DFT results

According to PBEsol+DMFT, tungsten nickel silicide (WNi₂Si₂) (I4/mmm) (in the unit cell of NbNi₂Si₂) has a largest persistent d-electron local moment in the paramagnet of 0.000 μB, an instantaneous d-shell moment (maximum over sites) of 0.937 μB and a quasiparticle mass enhancement factor m*/mb of 1.055.

At the PET-OMAD-S (machine-learned potential) level, yttrium niobium oxide (Y₃NbO₇) (Cmcm) ((001) in-plane biaxial strain of +1.6%) shows a strain energy of 5.531 meV per atom and an average in-plane normal stress (+ tensile, − compressive) of 4.209 GPa.

According to PET-OMat-S (machine-learned potential), intermetallic Sr₂IrZn (P2₁/m) has a min. optical phonon freq. at Γ (imag. as negative) of 43.27 cm^-1.

At the M08-SO level, AgTaO3 (C2/m) (at 6 GPa) shows a computed electronic band gap of 6.29 eV.

At the PET-MAD-S 1.6 (machine-learned potential) level, intermetallic Ba₂Rh₂Zn (Immm) shows a bulk modulus B of 55 GPa.

At the LDA+SOC level, intermetallic Co₂PtPd (P4/mmm) (spin polarisation off) shows a DOS near EF (about ±0.4 eV) of 2.158 states/eV per atom.

According to HSE06, tin nickel fluoride (Sn₂NiF₆) (P3̄) (↑↓↑↓ spin stacking of (101̄0) planes) has a net magnetic moment μ of 0.00 μB/atom.

According to r2SCAN-L, intermetallic Ca₂Rh₃Pt (R3̄m) has a DOS near EF (about ±0.2 eV) of 0.803 states/eV per atom.

At the LDA level, copper bismuth telluride (CuBiTe) (C2/c) (in the unit cell of AuBiTe) (remark: doubtful: it relaxed to a cell whose proportions differ from the given one's by over 8%) shows a DOS near EF (about ±0.4 eV) of 0.416 states/eV per atom.

At the MACE-MPA-0 (machine-learned potential) level, SmSF (P4/nmm) shows a volume of 17.5 A^3/atom. In experiments on it, the volume is 17.18 Å³/atom (diffraction).

At the HSE06 level, intermetallic Ru₃RhCo₆ (P3m1) (+3% strain applied along the [11̄00] axis) shows a computed electronic band gap of 0.00 eV.

At the r²SCAN level, vanadium molybdenum germanide (V₂MoGe₆) (C222) shows a ΔHf of -0.10 eV atom⁻¹.

According to LDA, sulfur(IV) oxide (Aea2) (pressure: 6 GPa) has a computed lowest direct band-gap energy E_dir of 2.333 eV.

At the HSE12s level, scandium gold gallium germanide (Sc₃AuGa₃Ge₂) (P6̄2m) shows a volume of 18.1 A^3/atom.

According to r²SCAN, intermetallic Ni₂Cu₃Ag₃Al₂ (Pm) has a net magnetic moment μ of 0.09 μB/atom.

According to AM05, intermetallic Ti₃MoIr₂ (P3̄m1) (remark: doubtful: it includes the strain energy of another functional's geometry) has a ΔHf of -0.76 eV atom⁻¹.

According to HSE06, Ga₄Al₃P₂As₅ (R3m) has a computed lowest direct band-gap energy E_dir of 1.798 eV.

According to PBEsol+D3, CIF3 (Cmc21) (+1.5% biaxial strain in the (010) plane) has a computed lowest direct band-gap energy E_dir of 3.101 eV.

At the PBEsol+DMFT level, Ba2CoZnO2S2 (P3m1) (+3.6% biaxial strain in the (0001) plane, other dimensions held) shows a largest persistent d-electron local moment in the paramagnet of 2.850 μB and an instantaneous d-shell moment (maximum over sites) of 2.881 μB.

At the LDA level, yttrium hafnium oxide (Y₃HfO) (Pm3̄m) shows a volume of 20.8 A^3/atom.

At the MACE-MPA-0 (machine-learned potential) level, intermetallic Cr₂Fe₃Co₂ (Cm) (remark: doubtful: it relaxed to a cell whose proportions differ from the given one's by over 8%) shows a polycrystalline shear modulus in the Voigt-Reuss-Hill approximation of 75.72 GPa, a Young's modulus (Voigt–Reuss–Hill average) of 198.9 GPa, a Hill-averaged Poisson ratio of 0.313, a longitudinal wave velocity of the polycrystalline aggregate of 5.880 km s⁻¹, a polycrystalline transverse sound velocity of 3.065 km s⁻¹ and a θD from the mean sound velocity of 452.9 K.

According to WC, AgCuZnSiS4 (I-4) has a computed lowest direct band-gap energy E_dir of 1.010 eV.

At the HISS level, NaHSe (P21/m) (+0.75% shear strain between [001] and [010]) shows a computed electronic band gap of 4.02 eV.

According to HSE06, MgSc₂GeN₄ (I4̄2m) (-1.5% strain applied along the [100] axis) has a computed electronic band gap of 3.99 eV.